Task: estimate the DFT (PBEsol) result for K2PtF6 (Fm-3m).
Answer: calculated band gap Eg 2.68 eV

Q: What does r2SCAN0 give for rhombohedral Al2 B1 Ga4 P7 (R3m, rhombohedral)?
A: The calculated band gap Eg is 2.30 eV.

Task: estimate the HSE12s result for orthorhombic Bi3 O4 Se2 Y1 (Amm2, orthorhombic) (+1% biaxial strain in the (001) plane, other dimensions held).
Answer: calculated band gap Eg 2.01 eV

Task: estimate the HSE06 hybrid DFT result for monoclinic C1 Fe2 Si2 Y2 (C2/m, monoclinic) (at 6 GPa).
Answer: calculated band gap Eg 0.00 eV
When C1 Fe2 Si2 Y2 (C2/m) at ambient pressure is measured, the band gap is 0 eV (a metal, no gap).